First-principles data

r2SCANh predicts that cubic Laves phase Rh2Sm has a lattice constant a of 7.532 Å. Experiment gives it a = 7.537 Å (powder X-ray diffraction at room temperature).

vdW-DF2 predicts that orthorhombic CaGeO3 perovskite has an atomic volume of 11.4 Å³ per atom. In experiments on it, the volume is 10.32 Å³/atom (diffraction).

PBE0 predicts that cubic Sc2O3 [Ia-3] has a compression modulus of 184 GPa. Experimentally, Sc2O3 (Ia-3) has a bulk modulus of 198 GPa (single crystal, equation of state).

BLYP gives normal spinel Al2MgO4 a formation enthalpy of -3.17 eV per atom. Experiment gives Al2MgO4 (Fd-3m) a formation enthalpy of -2288 kJ/mol (spinel, 298 K).

AM05 predicts that W5B21 [P63/m, no. 176] has a compression modulus of 299 GPa.

HSEsol predicts that CeB4 [P4/mbm, no. 127] has a net spin moment of 0.19 μB per atom.

r2SCANh gives RbTi2P3O12 [R-3c, no. 167] a computed band gap of 4.13 eV.

vdW-DF3-opt2 gives B1 YSb a C33 of 167 GPa, a C44 of 24.6 GPa and a C66 of 24.6 GPa.

RPBE predicts that EuPO4 [P21/c] has a formation enthalpy of -2.50 eV per atom. As measured, it has a formation enthalpy of -1870 kJ/mol, or -3.231 eV/atom (powder, 298 K, oxide melt solution calorimetry).

PBE0 predicts that L12 Pt3Lu has an atomic volume of 16.6 Å³ per atom. In the lab, it shows a volume of 16.33 Å³/atom (diffraction).

PBE0 gives tetragonal BiOBr [P4/nmm] (remark: the highest polar mode's) an ωTO(Γ) of 501 cm⁻¹.

B3LYP predicts that NaCl-type SnTe has a computed Eg^dir of 0.98 eV. Experiment gives SnTe (Fm-3m) a band gap of 0.3 eV (0 K).

HSEsol predicts that calcite-type GaBO3 has an atomic volume of 8.4 Å³ per atom. In the lab, GaBO3 (R-3c) shows a volume of 8.53 Å³/atom (100 K, diffraction).

DFT (r2SCAN) predicts that Sn2Ga2S5 [Pna21, no. 33] has a lattice constant a of 12.558 Å, a unit-cell edge length b of 6.325 Å and a length of lattice vector c of 10.980 Å. Experiment gives it a = 12.41, b = 6.22, c = 10.88 Å (diffraction, on the paper's own axes).

r2SCANh predicts that celestine (SrSO4) [Pnma, no. 62] has a formation enthalpy of -2.44 eV per atom. In the lab, SrSO4 (Pnma) shows a formation enthalpy of -1453.1 kJ/mol (298 K).

r2SCAN+D4 gives BiCu3O8Se2Cl francisite a lattice constant a of 6.303 Å, a unit-cell edge length b of 9.631 Å and a length of lattice vector c of 7.211 Å. When it is measured, a = 6.354, b = 9.63, c = 7.22 Å (diffraction, on the paper's own axes).

r2SCAN+rVV10 predicts that Sn2P2Se6 [P21/c, no. 14] has a lattice constant a of 6.852 Å, a unit-cell edge length b of 7.673 Å, a length of lattice vector c of 11.909 Å and a unit-cell angle β of 124.36 °. In the lab, Sn2P2Se6 (P21/c) shows a = 6.81, b = 7.679, c = 11.706 Å (diffraction structure determination, on the paper's own axes).

PBEsol, at 300 K with vibrations, on the crystal relaxed again in that gives geikielite (TiMgO3) [R-3, no. 148] an atomic volume of 10.3 Å³ per atom. Experiment gives it a volume of 10.26 Å³/atom (diffraction).

RPBE gives pyrochlore Ti2Yb2O7 a formation enthalpy of -2.83 eV per atom.

r2SCAN, corrected for spin-orbit coupling gives TaAlCa2O6 [P21/c, no. 14] a formation enthalpy of -3.36 eV per atom.

rVV10 gives hcp Ru [P63/mmc, no. 194] a vL of 6.77 km s⁻¹, a transverse sound speed cT of 3.96 km s⁻¹ and a θD of 540 K. In the lab, it shows a longitudinal speed of sound of 6728 m/s, or 6.728 km/s (polycrystal, 293 K), a transverse speed of sound of 3.74 km/s (hcp) and a Debye temperature of 600 K (0 K).

BLYP predicts that zinc-blende BeSe has a lattice constant a of 5.242 Å. Experiment gives it a = 5.14 Å (cF8).

BEEF-vdW predicts that Ba2SmInSe5 [Cmc21] has an atomic volume of 31.8 Å³ per atom. Experimentally, it has a volume of 29.67 Å³/atom (153 K, diffraction).

MACE-MPA-0 (a learned potential that was trained on PBE), at its own relaxed structure and not DFT's gives B1 ScN an atomic volume of 11.5 Å³ per atom. When it is measured, the volume is 11.39 Å³/atom (diffraction).

revPBE gives SmBiW2O9 [Pnma] a lattice constant a of 33.095 Å, a unit-cell edge length b of 5.768 Å and a length of lattice vector c of 4.099 Å. As measured, it has a = 32.38, b = 5.664, c = 3.996 Å (293 K, diffraction, on the paper's own axes).

r2SCANh predicts that h-MnLuO3 [P63cm, no. 185] has a compression modulus of 181 GPa.

hybrid DFT (HSE06) predicts that rock-salt CaO has a lattice constant a of 4.799 Å. Experimentally, CaO (Fm-3m) has a = 4.8 Å (sodium chloride structure, 298 K).

r2SCAN+D4 predicts that spinel Cr2CdSe4 has a formation enthalpy of -0.86 eV per atom.

MS2 predicts that In2Li2GeS6 [Cc, no. 9] has a formation enthalpy of -0.84 eV per atom.

MS2 predicts that L12 Pd3La has an atomic volume of 18.0 Å³ per atom. As measured, it has a volume of 18.85 Å³/atom (diffraction).

r2SCAN+D4 gives CuCs2Cl4 [Pnma, no. 62] a net spin moment of 0.14 μB per atom. Experiment gives CuCs2Cl4 (I4/mmm) a saturation moment per atom of 0.1457 μB (along c, 2 K, magnetometry).

r2SCAN+D4 predicts that h-MnHoO3 has a lattice constant a of 6.066 Å and a length of lattice vector c of 11.394 Å. As measured, it has a = 6.141, c = 11.412 Å (diffraction).